With PET-OMAD-S (machine-learned potential), we obtain for VZrCN (space group R3m, #160) (remark: without LO-TO splitting) a highest zone-center phonon frequency of 637 cm⁻¹.
Experimentally, unstrained CrSi2 (P6422) has a highest zone-centre phonon of 456 cm⁻¹ (single crystal, 295 K, circularly polarised Raman). Calculations on C40 CrSi2 (space group P6222) (-0.5% uniaxial strain along [0001]) with SevenNet-l3i5 (machine-learned potential) (remark: without LO-TO splitting) yield a highest zone-center phonon frequency of 394 cm⁻¹.
Calculations on C4Te6 (space group P21/c) (at 2 GPa) with r²SCAN+D3(BJ) (remark: without LO-TO splitting) yield a highest zone-center phonon frequency of 1416 cm⁻¹.
With GGA-PBEsol, we obtain for Hf$_{2}$MnRh (space group P4/mmm, #123) (remark: without LO-TO splitting) a highest zone-center phonon frequency of 239 cm⁻¹.
Calculations on HfZr$_{5}$N$_{5}$ (space group C2/m, #12) with PET-OMAD-S (machine-learned potential) (remark: without LO-TO splitting) yield a highest zone-center phonon frequency of 548 cm⁻¹.
Calculations on FePt$_{3}$Co$_{8}$ (space group P2/m, #10) with PET-OMat-S (machine-learned potential) (remark: without LO-TO splitting) yield a highest zone-center phonon frequency of 244 cm⁻¹.
Calculations on Al$_{3}$PAs$_{2}$ (space group I$\bar{4}$m2, #119) with r²SCAN (remark: without LO-TO splitting) yield a highest zone-center phonon frequency of 435 cm⁻¹.
Calculations on HfZr$_{2}$Ag (space group P4/mmm, #123) with PET-MAD-S 1.6 (machine-learned potential) (remark: without LO-TO splitting) yield a highest zone-center phonon frequency of 160 cm⁻¹.